Pb2Fe2OS2F2 (space group I4/mmm), at 6 GPa; DFT-HSE06; V/N 15.7 Å³/atom
SrNi2Al3 intermetallic (space group P6/mmm); r2SCAN+rVV10; V/N 17.0 Å³/atom
yttrium indium copper oxide Y3InCu4O8 (space group R-3m); DFT-PBEsol; V/N 14.8 Å³/atom
chalcopyrite CuAlSe2, +0.75% uniaxial strain along [110]; LC-ωPBE; V/N 21.2 Å³/atom [expt.: unstrained CuAlSe2 (I-42d): volume 21.54 Å³/atom (diffraction)]